Y2CuGa8 (P4/mmm, no. 123) by PBE → volume 19 Å³/atom
InGa2N3 (P3m1, no. 156), +1.2% uniaxial strain parallel to [1-100] by GFN1-xTB (tight binding) → volume 14 Å³/atom
ZrSi5N8 (I-4, no. 82) by PET-OMat-S (machine-learned potential) → minimum optical phonon frequency ω_min at the Γ point (imaginary modes negative) 96.92 1/cm
Ni (Fm-3m, no. 225) by PBE → mean NN distance 2.488 Å, a-axis length 3.519 Å, mean bond length between the Ni site and its 12 nearest neighbours 2.488 Å [experiment: a = 3.524 Å (cubic)]
Sc2CS (P3m1, no. 156) by revPBE (remark: doubtful: it includes the strain energy of another functional's geometry) → heat of formation -0.9 eV/atom
ordered In0.25Ga0.25Al0.5P (Pm, no. 6) by LDA (remark: doubtful: it includes the strain energy of another functional's geometry) → heat of formation -0.4 eV/atom
ordered InAs0.625Sb0.375 (Pm, no. 6) by PBE+D3(BJ) (remark: doubtful: it includes the strain energy of another functional's geometry) → heat of formation -0.1 eV/atom
1T-NbSe2 by PBE+D3(BJ) → elastic stiffness c13 18.44 GPa, elastic stiffness c33 64.90 GPa, elastic stiffness c44 25.05 GPa, VRH Poisson's ratio 0.205
Ti3Ni5 (Im-3m, no. 229) by r²SCAN → DOS near EF (about ±0.2 eV) 1.102 states/eV per atom
BaFe2SnO6 (P4/mmm, no. 123) by PET-OMat-S (machine-learned potential) → elastic stiffness c44 67.31 GPa
ordered ZnSn0.5Ge0.5O3 (R3, no. 146) by GLLB-SC → directionally averaged hole effective mass (harmonic mean) 2.675 m₀
Zn2InGaO5 (P63/mmc), +3% biaxial strain in the (0001) plane by PBE → volume 13 Å³/atom
TaW6 (C2/m, no. 12), -2.4% biaxial strain parallel to (001) by PBEsol → E_strain 33.65 meV per atom, direction-averaged in-plane stress σip (positive for tension) -14.35 GPa
K3NaCr2O8 (P-3m1), +3% uniaxial strain along [0001] by PBEsol → mean transverse strain ε_trans -0.546 %
Pb2CO2 (I-4m2, no. 119) by PBE+D3(BJ) (remark: doubtful) → lattice parameter c 12.15 Å
VSnTe4 (P3m1), spins ferromagnetic by optB88-vdW (remark: doubtful: it includes the strain energy of another functional's geometry) → heat of formation -0.1 eV/atom
1T-RhTe2, biaxially strained by +2.4% in the (0001) plane, cell otherwise fixed by PBEsol → DOS near EF (about ±0.2 eV) 0.565 states/eV per atom, average band velocity magnitude at EF 5.998 10⁵ m/s, E_strain 14.24 meV per atom, direction-averaged in-plane stress σip (positive for tension) 3.688 GPa
KGeI3 (R3m, no. 160) by r²SCAN → directionally averaged hole effective mass (harmonic mean) 0.191 m₀
Li3LaBi2 (P-3m1, no. 164), biaxially strained by +2% in the (0001) plane, cell otherwise fixed by r2SCAN+D3(BJ)-ATM → theoretical bandgap 0.4 eV
ordered Ba0.5Sr0.5ZrO3 (Amm2, no. 38) by PBE0@PBE → theoretical minimum direct band gap 6.128 eV
α-CsPbI3 (Pm-3m, no. 221), P = 1 GPa by PET-MAD-S 1.6+D3(BJ) (machine-learned potential) → volume 47 Å³/atom [experiment: CsPbI3 (Pnma) at ambient pressure: volume 44.39 Å³/atom (293 K, diffraction)]
Co6PtNi (P-6m2, no. 187) by PET-OMat-S (machine-learned potential) → volume 12 Å³/atom
L10 FeNi by PBE → DOS near EF (about ±0.2 eV) 0.638 states/eV per atom, average band velocity magnitude at EF 4.693 10⁵ m/s, spin polarization near EF -45.27 %, maximum spin magnetic moment on a single atom 2.642 μ_B, relative energy E_rel vs. the CuPt-type polymorph -70.98 meV per atom [experiment: Fe0.5Ni0.5 (alloy, Fm-3m): ordered moment 2.54 μB (single crystal, for Fe, 300 K, disordered, neutron scattering)]
HfNbSe4 (P2/m, no. 10), P = 3 GPa by PBE+D3(BJ) → DOS near EF (about ±0.2 eV) 0.420 states/eV per atom
Ni2SSe (P4mm) by rev-vdW-DF2 → volume 17 Å³/atom
InGa2AlSb4 (Cm) by PET-OMAD-S (machine-learned potential) → polycrystalline shear modulus in the Voigt-Reuss-Hill approximation 23.72 GPa, E_Hill 60.80 GPa, VRH Poisson's ratio 0.281, empirically estimated Vickers hardness 3.582 GPa, vL (polycrystal) 3.837 km/s, polycrystalline shear wave velocity 2.117 km/s
Nb3Si (Pm-3m, no. 221) by PET-OMat-S (machine-learned potential) → minimum optical phonon frequency ω_min at the Γ point (imaginary modes negative) 193.9 1/cm
Mg5ZnO6 (P31m, no. 157), P = 5 GPa by PBEsol → minimum optical phonon frequency ω_min at the Γ point (imaginary modes negative) 157.5 1/cm, mean electronic dielectric constant ε∞ 3.182, polarization-averaged long-wavelength refractive index 1.784, optical anisotropy Δn (ne − no) 0.032
SnGe (P3m1), +1% biaxial strain in the (0001) plane by GFN1-xTB (tight binding) → volume 29 Å³/atom
ZnScAlSe4 (R3m, no. 160), P = 4 GPa by PBEsol → theoretical minimum direct band gap 0.742 eV
ordered GaAs0.75Sb0.25 (Amm2, no. 38), at the lattice parameters of Ga4P3Sb by PBEsol → mean NN distance 2.405 Å, mean bond length between the As site and its 4 nearest neighbours 2.404 Å
Cu6SeS5 (P3m1, no. 156), +3% shear deformation between [0001] and [1-100] by PBE → theoretical bandgap 0.0 eV